Na2MgSiO4 (Pna21): calculated and measured properties

Volume: calculated: DFT (r2SCAN) 12.64 Å³/atom | experiment: 12.63 Å³/atom (293 K, diffraction)